Within PBEsol+DMFT, orthorhombic Br<sub>2</sub>ClTi (Ama2) is found to have a largest long-lived d-shell local moment in the paramagnetic state of 0.527 μB, a largest instantaneous d-shell moment m<sub>inst</sub> of 1.433 μB and a quasiparticle mass renormalisation of 1.570.
CuAl2O4 (Fd-3m) was studied in r2SCAN meta-GGA, where its mean atomic volume equals 9.4 A^3/atom. When it is measured, the volume is 9.33 Å³/atom (diffraction).
monoclinic AcLaSeTe<sub>3</sub>Tl<sub>2</sub> (C2/m) (under biaxial strain of +0.5% in the (001) plane) was studied in PBE0, where its calculated energy band gap equals 2.49 eV.
Within r2SCAN meta-GGA, tetragonal La<sub>2</sub>Pt<sub>3</sub>RhSn<sub>4</sub> (P-4m2) (external pressure of 4 GPa) is found to have a density of states N(E) averaged over approximately E<sub>F</sub> ± 0.2 eV of 0.561 states/eV per atom.